formula  symmetry  case  lab value  method  remark  result
scandium bismuth telluride Sc2BiTe  C2/m  -  -  PET-OMAD-S (machine-learned potential)  -  volume 25.2 Å³/atom
rutile TiO2  P42/mnm  +1.8% shear strain between [110] and [001]  unstrained TiO2 (rutile, P42/mnm): static permittivity 100 (static)  DFT (r2SCAN)  -  static permittivity 729.9
lanthanum silver silicide LaAg2Si2  I4/mmm  -  -  DFT (r2SCAN)  -  resistivity from phonons at 300 K (in the basal plane) 14.51 μΩ cm; resistivity from phonons at 300 K (along c) 15.06 μΩ cm; electron-phonon coupling constant λ 0.242; electrons' mean free path at 300 K 15.09 nm
barium copper zinc oxide Ba2CuZnO4  P4/mmm  -  -  DFT (PBEsol)  -  volume 17.0 Å³/atom
TaRuBi intermetallic  F-43m  -  -  DFT (PBEsol)  -  energy of formation 0.01 eV/atom
LuInNb2O8  Cm  -  -  SevenNet-0 (machine-learned potential)  -  volume 15.0 Å³/atom
ZnO  P63mc  -  -  DFT (r2SCAN)  -  volume 11.8 Å³/atom
double half-Heusler InNi2Ti2Sb  -  -  -  PET-OMat-S (machine-learned potential)  -  energy of formation -0.46 eV/atom
ruthenium tungsten oxide RuWO4  I4_1md  -  -  DFT (PBEsol)  -  energy of formation -1.67 eV/atom
KIrSe2  R3m  -  -  rSCAN  doubtful: it includes the strain energy of another functional's geometry  energy of formation -0.75 eV/atom
iridium rhodium silicide Ir5RhSi4  C2/m  +3.6% biaxial strain in the (001) plane, other dimensions held  -  DFT (r2SCAN)  without LO-TO splitting  top optical phonon 423 cm-1
Cd2OTe  Pnma  -  -  DFT (r2SCAN)  doubtful  lattice constant c 14.19 Å
Cd3CoFe2Rh3Sc3  Imm2  -  -  DFT (PBEsol)  -  volume 15.5 Å³/atom
CaPb2AsBr2Cl  P4/mmm  -  -  DFT-LDA  -  density of states within about 0.2 eV of the Fermi level 0.159 states/eV per atom; shear modulus (Hill average) 18.24 GPa; Young's modulus (Hill average) 47.98 GPa; elastic constant C11 99.57 GPa; elastic constant C12 19.93 GPa; elastic constant C13 12.91 GPa
cesium cadmium thallium chloride CsCdTlCl6  P312  +1.5% biaxial strain in the (0001) plane  -  DFT (PBEsol)  -  energy relative to the unstrained cell 1.456 meV/atom; mean in-plane stress, positive in tension 0.460 GPa
strontium silver copper sulfide Sr2AgCuS4  C2/m  -  -  DFT (r2SCAN)  -  energy of formation -1.22 eV/atom
Na2KH2F  Amm2  -  -  AM05  doubtful: it includes the strain energy of another functional's geometry  energy of mixing from K3H2F and Na3H2F in the I4/mmm structure 35.16 meV/atom
ordered Al0.25Ga0.75N  Pm-3m  -  -  DFT (PBEsol)  -  highest zone-centre vibration of the computed cell 603.0 cm⁻¹; energy of mixing from AlN and GaN in the Fm-3m structure 25.22 meV/atom
VW2C2Si  Amm2  -  -  DFT (PBEsol)  -  density of states within about 0.2 eV of the Fermi level 0.511 states/eV per atom; shear modulus (Hill average) 116.1 GPa; Young's modulus (Hill average) 304.9 GPa; Drude plasma energy (mean over directions) 3.064 eV; resistivity times mean free path, ρλ (mean over directions) 17.21 10⁻¹⁶ Ω m²; Poisson's ratio (Hill average) 0.313
PdAgN2  P63/mmc  -  -  DFT (PBEsol)  -  bulk modulus 178 GPa
Ti3C2Ge  P63/mmc  -  -  OFR2  -  density of states within about 0.4 eV of the Fermi level 0.324 states/eV per atom
cesium lead oxide Cs2PbO3  Cmc2_1  -  -  DFT (PBEsol)  -  lowest optical phonon at the zone centre (negative if imaginary) 42.45 cm⁻¹
HfSiC2  Pmc2_1  -2.4% biaxial strain in the (001) plane  -  DFT (PBEsol)  without LO-TO splitting  top optical phonon 862 cm-1
Zn3Mg2S2Te3  Imm2  -  -  DFT (r2SCAN)  -  mean electronic relative permittivity 5.982; long-wavelength refractive index (mean over directions) 2.446
lithium yttrium fluoride LiYF4  P4/mmm  -  LiYF4 (I41/a): volume 11.93 Å³/atom (diffraction)  DFT (PBEsol)  -  volume 12.0 Å³/atom
Cd6Te5S  I222  -  -  PET-OMat-S (machine-learned potential)  -  energy of formation -0.38 eV/atom
scheelite-type VYO4  -  -  highest zone-centre phonon 829 cm⁻¹ (Raman)  DFT (r2SCAN)  without LO-TO splitting  top optical phonon 848 cm-1
stannite Cu2CdGeSe4  I-42m  -3.6% biaxial strain in the (001) plane  -  DFT (r2SCAN)  -  strain normal to the (001) plane 4.803 %
GaAlSb2  I-42d  -  -  DFT (PBEsol)  -  calculated smallest direct gap 0.733 eV
CdI2-type SnSe2  -  +2.25% uniaxial strain along [1-100]  -  r²SCAN+D3(BJ)  without LO-TO splitting  top optical phonon 246 cm-1
PtAu3 intermetallic  P4/mmm  -  -  optB86b-vdW+SOC  -  density of states within about 0.2 eV of the Fermi level 0.466 states/eV per atom
NaCl-type ZrP  -  -  volume 18.30 Å³/atom (diffraction)  DFT (r2SCAN)  -  volume 18.5 Å³/atom